First-principles data

Q: What does HSE03 give for a 2D sheet of PtSSe?
A: The computed bandgap is 2.17 eV.

Task: estimate the r²SCAN result for SSe7Si4 (C2).
Answer: computed bandgap 2.87 eV

Experiment gives unstrained NTa (ε, hexagonal, P-62m) a band gap of 0 eV (a metal, no gap).
Task: estimate the AM05 result for NTa (P-6m2) (on the lattice of MoN).
Answer: computed bandgap 0.00 eV

Task: estimate the HSE result for HfO4Zr (Cmmm).
Answer: computed bandgap 5.35 eV

Q: What does DFT-LDA give for MoSi2Ti (Pmm2) (+0.75% biaxial strain in the (001) plane)?
A: The computed bandgap is 0.00 eV.

When GeSe (Pnma) is measured, the band gap is 1.14 eV (orthorhombic, single crystal).
Task: estimate the PBE0@PBE result for alpha-GeSe.
Answer: computed bandgap 1.82 eV

Q: What does rev-vdW-DF2 give for AsB2Ga2N3 (Pmm2)?
A: The computed bandgap is 1.20 eV.

Q: What does GGA-PBE give for a 2D sheet of Se2Te2TiV (+2% biaxial strain in its plane)?
A: The computed bandgap is 0.00 eV.

Q: What does PBE+U give for MgHfO3 (R3c)?
A: The computed bandgap is 5.39 eV.

Task: estimate the GGA-PBE result for PtS4Ta (P2/m) (at 2 GPa).
Answer: computed bandgap 0.00 eV

In the lab, SrTe (Fm-3m) shows a smallest direct gap of 3.6 eV (optical spectroscopy).
Q: What does PBE+D3 give for B1 SrTe?
A: The computed bandgap is 2.05 eV.

Task: estimate the GGA-PBE result for NNa6P (P-6m2).
Answer: computed bandgap 0.00 eV